Simulation summary

AlB2-type YbSi<sub>2</sub> by DFT-r2SCAN (remark: metallic, and in good metals electrons carry most of the heat) → Pugh's ratio B/G 2.01, compressional wave velocity 4.38 km s⁻¹, S-wave velocity V<sub>S</sub> 2.40 km s⁻¹, mean sound speed 2.67 km s⁻¹, Debye temperature θ<sub>D</sub> 302 K, κ<sub>min</sub> 0.74 W m-1 K-1
O8 W2 Zr1 (space group Pmn2<sub>1</sub>) by DFT-r2SCAN → Pugh's ratio B/G 2.78, compressional wave velocity 4.78 km s⁻¹, S-wave velocity V<sub>S</sub> 2.36 km s⁻¹, mean sound speed 2.65 km s⁻¹, Debye temperature θ<sub>D</sub> 300 K, κ<sub>min</sub> 0.77 W m-1 K-1 [measured: O8 W2 Zr1 (P213): Debye temperature 311 K (calorimetric, low-temperature heat capacity)]
Ca2 Ge4 Ni1 Pt3 (space group P-4m2) by DFT-r2SCAN (remark: metallic, and in good metals electrons carry most of the heat) → Pugh's ratio B/G 4.04, compressional wave velocity 4.09 km s⁻¹, S-wave velocity V<sub>S</sub> 1.77 km s⁻¹, mean sound speed 2.00 km s⁻¹, Debye temperature θ<sub>D</sub> 226 K, κ<sub>min</sub> 0.61 W m-1 K-1
Mo1 N1 Ti1 (space group P4/nmm) by DFT-r2SCAN (remark: metallic, and in good metals electrons carry most of the heat) → Pugh's ratio B/G 1.91, compressional wave velocity 7.71 km s⁻¹, S-wave velocity V<sub>S</sub> 4.28 km s⁻¹, mean sound speed 4.77 km s⁻¹, Debye temperature θ<sub>D</sub> 624 K, κ<sub>min</sub> 1.7 W m-1 K-1
C<sub>4</sub>H<sub>6</sub>NiO<sub>6</sub> (space group P2<sub>1</sub>/c) by r²SCAN+U+rVV10 → Pugh's ratio B/G 0.99, compressional wave velocity 4.03 km s⁻¹, S-wave velocity V<sub>S</sub> 2.65 km s⁻¹, mean sound speed 2.90 km s⁻¹, Debye temperature θ<sub>D</sub> 422 K, κ<sub>min</sub> 1.2 W m-1 K-1
Ni2B (space group Fddd) by DFT-r2SCAN (remark: metallic, and in good metals electrons carry most of the heat) → Pugh's ratio B/G 2.60, compressional wave velocity 7.12 km s⁻¹, S-wave velocity V<sub>S</sub> 3.59 km s⁻¹, mean sound speed 4.02 km s⁻¹, Debye temperature θ<sub>D</sub> 586 K, κ<sub>min</sub> 1.9 W m-1 K-1
C<sub>22</sub>H<sub>36</sub>MnN<sub>6</sub>O<sub>12</sub> (space group P-1) by r²SCAN+rVV10 → Pugh's ratio B/G 2.22, compressional wave velocity 4.20 km s⁻¹, S-wave velocity V<sub>S</sub> 2.23 km s⁻¹, mean sound speed 2.49 km s⁻¹, Debye temperature θ<sub>D</sub> 364 K, κ<sub>min</sub> 1.2 W m-1 K-1
TiW2Mn (space group P4/nmm) by DFT-r2SCAN (remark: metallic, and in good metals electrons carry most of the heat) → Pugh's ratio B/G 2.54, compressional wave velocity 5.37 km s⁻¹, S-wave velocity V<sub>S</sub> 2.72 km s⁻¹, mean sound speed 3.05 km s⁻¹, Debye temperature θ<sub>D</sub> 373 K, κ<sub>min</sub> 1.0 W m-1 K-1
Ir1 Ni12 Zn3 (space group P4/mmm) by DFT-r2SCAN (remark: metallic, and in good metals electrons carry most of the heat) → Pugh's ratio B/G 2.30, compressional wave velocity 5.65 km s⁻¹, S-wave velocity V<sub>S</sub> 2.96 km s⁻¹, mean sound speed 3.31 km s⁻¹, Debye temperature θ<sub>D</sub> 442 K, κ<sub>min</sub> 1.3 W m-1 K-1
Bi2 O8 Pd3 Rh1 (space group P-1) by DFT-r2SCAN (remark: metallic, and in good metals electrons carry most of the heat) → Pugh's ratio B/G 1.93, compressional wave velocity 4.60 km s⁻¹, S-wave velocity V<sub>S</sub> 2.55 km s⁻¹, mean sound speed 2.84 km s⁻¹, Debye temperature θ<sub>D</sub> 363 K, κ<sub>min</sub> 0.99 W m-1 K-1
Ba1 Cu1 Na2 O8 V2 (space group C2/c) by DFT-r2SCAN → Pugh's ratio B/G 2.15, compressional wave velocity 5.27 km s⁻¹, S-wave velocity V<sub>S</sub> 2.82 km s⁻¹, mean sound speed 3.15 km s⁻¹, Debye temperature θ<sub>D</sub> 396 K, κ<sub>min</sub> 1.1 W m-1 K-1
Rb2HgO2 (space group I4/mmm) by DFT-r2SCAN → Pugh's ratio B/G 2.31, compressional wave velocity 2.89 km s⁻¹, S-wave velocity V<sub>S</sub> 1.52 km s⁻¹, mean sound speed 1.70 km s⁻¹, Debye temperature θ<sub>D</sub> 174 K, κ<sub>min</sub> 0.39 W m-1 K-1
Ga5 Pt1 Sc1 (space group P4/mmm) by DFT-r2SCAN (remark: metallic, and in good metals electrons carry most of the heat) → Pugh's ratio B/G 2.72, compressional wave velocity 4.29 km s⁻¹, S-wave velocity V<sub>S</sub> 2.13 km s⁻¹, mean sound speed 2.39 km s⁻¹, Debye temperature θ<sub>D</sub> 275 K, κ<sub>min</sub> 0.71 W m-1 K-1
Ga2 Pt1 Ti1 (space group P4/mmm) by DFT-r2SCAN (remark: metallic, and in good metals electrons carry most of the heat) → Pugh's ratio B/G 2.51, compressional wave velocity 4.79 km s⁻¹, S-wave velocity V<sub>S</sub> 2.44 km s⁻¹, mean sound speed 2.74 km s⁻¹, Debye temperature θ<sub>D</sub> 330 K, κ<sub>min</sub> 0.88 W m-1 K-1
Nb1 O5 P1 (space group P4/n) by DFT-r2SCAN → Pugh's ratio B/G 1.02, compressional wave velocity 5.91 km s⁻¹, S-wave velocity V<sub>S</sub> 3.85 km s⁻¹, mean sound speed 4.22 km s⁻¹, Debye temperature θ<sub>D</sub> 548 K, κ<sub>min</sub> 1.4 W m-1 K-1
Al2C (space group P63/mmc) by DFT-r2SCAN → Pugh's ratio B/G 1.29, compressional wave velocity 9.79 km s⁻¹, S-wave velocity V<sub>S</sub> 6.05 km s⁻¹, mean sound speed 6.67 km s⁻¹, Debye temperature θ<sub>D</sub> 842 K, κ<sub>min</sub> 2.2 W m-1 K-1
La1 Rh4 Zn8 (space group I4/mmm) by DFT-r2SCAN (remark: metallic, and in good metals electrons carry most of the heat) → Pugh's ratio B/G 2.63, compressional wave velocity 4.69 km s⁻¹, S-wave velocity V<sub>S</sub> 2.35 km s⁻¹, mean sound speed 2.64 km s⁻¹, Debye temperature θ<sub>D</sub> 314 K, κ<sub>min</sub> 0.83 W m-1 K-1
Ni1 Pt4 Rh3 (space group I4/mmm) by DFT-r2SCAN (remark: metallic, and in good metals electrons carry most of the heat) → Pugh's ratio B/G 2.33, compressional wave velocity 4.85 km s⁻¹, S-wave velocity V<sub>S</sub> 2.53 km s⁻¹, mean sound speed 2.83 km s⁻¹, Debye temperature θ<sub>D</sub> 348 K, κ<sub>min</sub> 0.94 W m-1 K-1
Co4 In1 Y4 (space group C2/m) by DFT-r2SCAN (remark: metallic, and in good metals electrons carry most of the heat) → Pugh's ratio B/G 2.47, compressional wave velocity 4.26 km s⁻¹, S-wave velocity V<sub>S</sub> 2.18 km s⁻¹, mean sound speed 2.45 km s⁻¹, Debye temperature θ<sub>D</sub> 266 K, κ<sub>min</sub> 0.64 W m-1 K-1
Ta3 Ti1 W4 (space group Immm) by DFT-r2SCAN (remark: metallic, and in good metals electrons carry most of the heat) → Pugh's ratio B/G 3.13, compressional wave velocity 4.53 km s⁻¹, S-wave velocity V<sub>S</sub> 2.14 km s⁻¹, mean sound speed 2.41 km s⁻¹, Debye temperature θ<sub>D</sub> 281 K, κ<sub>min</sub> 0.75 W m-1 K-1
Fe2 Lu1 Si2 (space group I4/mmm) by DFT-r2SCAN (remark: metallic, and in good metals electrons carry most of the heat) → Pugh's ratio B/G 1.92, compressional wave velocity 5.45 km s⁻¹, S-wave velocity V<sub>S</sub> 3.02 km s⁻¹, mean sound speed 3.37 km s⁻¹, Debye temperature θ<sub>D</sub> 407 K, κ<sub>min</sub> 1.1 W m-1 K-1
As2 Co1 Cu1 Zr4 (space group Pm) by DFT-r2SCAN (remark: metallic, and in good metals electrons carry most of the heat) → Pugh's ratio B/G 1.72, compressional wave velocity 5.81 km s⁻¹, S-wave velocity V<sub>S</sub> 3.32 km s⁻¹, mean sound speed 3.69 km s⁻¹, Debye temperature θ<sub>D</sub> 420 K, κ<sub>min</sub> 1.0 W m-1 K-1
Au6 Ca1 Y2 (space group P6/mmm) by DFT-r2SCAN (remark: metallic, and in good metals electrons carry most of the heat) → Pugh's ratio B/G 6.75, compressional wave velocity 2.99 km s⁻¹, S-wave velocity V<sub>S</sub> 1.05 km s⁻¹, mean sound speed 1.20 km s⁻¹, Debye temperature θ<sub>D</sub> 127 K, κ<sub>min</sub> 0.36 W m-1 K-1
Ca3 Ge2 In3 Rh1 (space group P-62m) by DFT-r2SCAN (remark: metallic, and in good metals electrons carry most of the heat) → Pugh's ratio B/G 1.67, compressional wave velocity 4.50 km s⁻¹, S-wave velocity V<sub>S</sub> 2.60 km s⁻¹, mean sound speed 2.89 km s⁻¹, Debye temperature θ<sub>D</sub> 303 K, κ<sub>min</sub> 0.67 W m-1 K-1